Simulation summary

In experiments on unstrained Al2Ru (Fddd), the band gap is 0.3 eV (polycrystal, 95% dense, Arrhenius fit of resistivity above 500 K). When C54 Al2Ru (+2% biaxial strain parallel to (001)) is calculated with r²SCAN+rVV10, the theoretical band gap E_g is 0.29 eV. We ran DFT-HSE06 on ErPdO2 (erbium palladium oxide) (R-3m, no. 166) and found that its theoretical band gap E_g is 0.00 eV. We ran r²SCAN+D3(BJ) on C10H8BrSb3O2 (P21/m, no. 11) and found that its theoretical band gap E_g is 0.49 eV. When Na5NpO6 (sodium neptunium oxide) (C2/m, no. 12) (+2.25% (100) biaxial strain, out-of-plane dimension fixed) is calculated with PBEsol+D3(BJ)+SOC, the theoretical band gap E_g is 1.08 eV. We ran DFT (LDA) on ZrSe (zirconium selenide) (P-62m, no. 189) and found that its theoretical band gap E_g is 0.00 eV. We ran MS2 on SbGaO2Se (P4mm, no. 99) (+0.75% biaxial strain parallel to (001)) (remark: doubtful: the pseudopotential, basis or grid may have caused an error) and found that its theoretical band gap E_g is 0.51 eV. We ran HLE17 on CaIn2As (calcium indium arsenide) (P4/mmm, no. 123) and found that its theoretical band gap E_g is 0.00 eV. In the lab, unstrained CuSiO3 (dehydrated dioptase, R-3) shows a band gap of 3.52 eV (powder, 300 K, UV-VIS reflectance). When CuSiO3 (Pmma, no. 51) (-2.4% (001) biaxial strain, out-of-plane dimension fixed) is calculated with HSE06+D3(BJ) (remark: not the ground state), the theoretical band gap E_g is 3.74 eV. When IrN2 (iridium nitride) (P21/c, no. 14) (under uniaxial strain of -0.5% in the [010] direction) is calculated with DFT-r2SCAN, the theoretical band gap E_g is 0.40 eV. We ran DFT-HSE06 on RbLi2BiCl6 (rubidium lithium bismuth chloride) (R-3, no. 148) and found that its theoretical band gap E_g is 4.80 eV. We ran DFT-HSE06 on CdZn7S5Se3 (P3m1) and found that its theoretical band gap E_g is 2.42 eV. When HfPt2S6 (hafnium platinum sulfide) (P-31m, no. 162) is calculated with GW (G₀W₀@r²SCAN), the theoretical band gap E_g is 1.99 eV.